Simulation summary

GeSiO4 [I-4] (-1.2% biaxial strain in the (110) plane) was studied in r²SCAN, where its strain along the (110) plane normal equals 0.599 %. TbIrSi2 [Immm, No. 71] (uniaxially strained by -3% along [100]) was studied in PBE, where its largest single-site spin moment (m_max) equals 5.958 μB, its ΔE vs. the undeformed cell equals 7.928 meV/atom and its uniaxial normal stress (compression negative) equals -4.668 GPa. A 2D slab of ordered HfS1.5Se0.5 was studied in rVV10, where its E_vac − E_VBM equals 6.1 eV. Within optB88-vdW, Mo4SSe7 [P3m1] (-0.8% biaxial strain in the (0001) plane) is found to have a conduction-band effective mass of 0.57 m₀. Within PBE+U, CdNi2GeO5 [P4/nmm, No. 129] is found to have a largest single-site spin moment (m_max) of 1.790 μB. GaAlPSb [R3m] (-0.75% biaxial strain in the (0001) plane) was studied in PBEsol, where its atomic volume equals 24 Å3/atom. Ni2CuAl3 [P4mm] (+2.4% uniaxial strain along [001], other dimensions held) was studied in PBE, where its DOS within ~0.2 eV of E_F equals 0.351 states/eV per atom. wurtzite gallium monoarsenide [P63mc, No. 186] was studied in LDA, where its polycrystalline longitudinal sound velocity equals 4.972 km/s, its polycrystalline transverse sound velocity equals 2.895 km/s and its Debye temperature from elastic wave velocities equals 340.2 K. In the lab, GaAs (F-43m) shows a longitudinal speed of sound of 5150 m/s, or 5.15 km/s, a transverse speed of sound of 3.35 km/s (single crystal, 300 K, piezoelectrically active shear mode) and a Debye temperature of 350 K. Within PBEsol, ZrHf2O6 [C222, No. 21] is found to have a volumetric mass density of 4.084 g/cm3, an average distance from each atom to its closest neighbor of 1.939 Å, an a-axis lattice constant of 6.135 Å, a lattice constant b of 10.68 Å, a c of 6.752 Å and an average distance from the Zr site to its 4 nearest neighbors of 1.956 Å. Within PBEsol, alpha-plumbous fluoride is found to have an orientationally averaged effective hole mass (harmonic average) of 1.643 m₀. Within PBE+D3(BJ), CO2 [P43212] is found to have an atomic volume of 8 Å3/atom. As measured, CO2 (Pa-3) has a volume of 14.82 Å³/atom (150 K, diffraction). Within PET-MAD-S 1.6 (machine-learned potential), HfTi3O8 [C2/m] (-3% uniaxial strain along [010]) is found to have an atomic volume of 11 Å3/atom. copper monobromide-IV (biaxially strained by +1.5% in the (001) plane) was studied in PBE+D3(BJ) (remark: doubtful: the cell may not be fully relaxed), where its theoretical E_gap equals 0.9 eV. Measurements on unstrained CuBr (F-43m) find a band gap of 2.94 eV (298 K). Within LDA, scandium orthoaluminate (ScAlO3) [C2/m, No. 12] (biaxially strained by +1.5% in the (001) plane) is found to have a conduction-band effective mass of 1.39 m₀. LiAgTe [P4/nmm, No. 129] was studied in PBEsol, where its DOS within ~0.4 eV of E_F equals 0.169 states/eV per atom. Within PBEsol, Cd5Se2Te3 [Cm] is found to have a conduction-band effective mass of 0.05 m₀.